[HSE06 hybrid DFT] Zn2HfO4 (space group C2/m): computed direct gap Eg^dir = 4.55 eV, ρ = 6.86 g/cm³, formation energy with respect to competing phases = 56 meV/atom
[r2SCANh] chalcopyrite silver aluminum selenide: computed direct gap Eg^dir = 2.41 eV, computed band gap including spin-orbit coupling = 2.38 eV, ρ = 4.95 g/cm³, formation energy with respect to competing phases = -66 meV/atom [experiment: band gap = 2.55 eV (chalcopyrite), density = 5.07 g/cm³ (chalcopyrite, X-ray)]
[HSE06 hybrid DFT] Be2ZnSe3 (space group Cc, No. 9): computed direct gap Eg^dir = 3.81 eV
[HSE06 hybrid DFT] NaPt2Se3 (space group P63mc): computed direct gap Eg^dir = 1.68 eV
[HSE06 hybrid DFT] In2AgAsTe2 (space group I-4m2, No. 119): computed direct gap Eg^dir = 0.52 eV
[HSE06 hybrid DFT] MgZnSe2 (space group Pmn21): computed direct gap Eg^dir = 2.98 eV, computed band gap including spin-orbit coupling = 2.86 eV
[HSE06 hybrid DFT] Fe3Si2O8 (space group P2_1/c, No. 14): computed direct gap Eg^dir = 1.43 eV
[HSE06+D3] chalcopyrite SnMgP2: computed direct gap Eg^dir = 2.26 eV, ρ = 3.55 g/cm³, formation energy with respect to competing phases = 21 meV/atom
[HSE06 hybrid DFT] ordered Hg0.2Cd0.8S (space group R3m, No. 160): computed direct gap Eg^dir = 1.54 eV, computed band gap including spin-orbit coupling = 1.53 eV
[HSE06 hybrid DFT] PdK2P2 (space group Cmcm, No. 63): computed direct gap Eg^dir = 2.06 eV, computed band gap including spin-orbit coupling = 1.85 eV, ρ = 3.06 g/cm³, formation energy with respect to competing phases = -100 meV/atom [experiment: density = 3.142 g/cm³ (K2PdAs2 type, X-ray)]
[HSE06 hybrid DFT] BiSb3Se6 (space group P2_1/m, No. 11): computed direct gap Eg^dir = 1.45 eV, computed band gap including spin-orbit coupling = 1.13 eV
[HSE06 hybrid DFT] In2Zn5S8 (space group I-4m2, No. 119): computed direct gap Eg^dir = 2.63 eV [experiment: In2Zn5S8 (P3m1): band gap = 2.88 eV (powder, diffuse reflectance)]
[HSE06 hybrid DFT] MgCu2SiSe2S2 (space group Pmn2_1, No. 31): computed direct gap Eg^dir = 2.48 eV
[HSE06 hybrid DFT] AlRhO3 (space group P63/mmc): computed direct gap Eg^dir = 3.85 eV, computed band gap including spin-orbit coupling = 3.85 eV
[HSE06 hybrid DFT] AgAlCr4Se8 (space group F-43m): computed direct gap Eg^dir = 1.41 eV
[HSE06 hybrid DFT] LuNbN2 (space group P63/mmc): computed direct gap Eg^dir = 0.72 eV
[HSE06 hybrid DFT] Sr2CaSb2 (space group Ibam): computed direct gap Eg^dir = 1.84 eV
[HSE06 hybrid DFT] rock-salt GaN (space group Fm-3m): computed direct gap Eg^dir = 4.14 eV [experiment: GaN (wurtzite, P63mc): band gap = 3.4 eV (optical)]
[HSE06 hybrid DFT] GaInO3 II: computed direct gap Eg^dir = 3.58 eV [experiment: GaInO3 (β-Ga2O3 type, C2/m): band gap = 3.3 eV (approximate)]
[HSE06 hybrid DFT] TaO(PO4) (tantalum oxyphosphate) (space group Pnma, No. 62): computed direct gap Eg^dir = 4.60 eV, computed band gap including spin-orbit coupling = 4.55 eV
[vdW-DF3-opt2] Zn2SiTe4 (space group I-4, No. 82): computed direct gap Eg^dir = 0.87 eV
[HSEsol] cubic Sn2K2O3: computed direct gap Eg^dir = 1.75 eV, computed band gap including spin-orbit coupling = 1.61 eV, ρ = 4.24 g/cm³, formation energy with respect to competing phases = -41 meV/atom [experiment: Sn2K2O3 (rhombohedral, R-3m): density = 3.98 g/cm³]
[HSE06+D3] Hf3O3N2 (space group Cmcm, No. 63): computed direct gap Eg^dir = 4.77 eV, ρ = 9.25 g/cm³, formation energy with respect to competing phases = 39 meV/atom
[HSE06 hybrid DFT] SnRb (space group I4_1/acd, No. 142): computed direct gap Eg^dir = 1.32 eV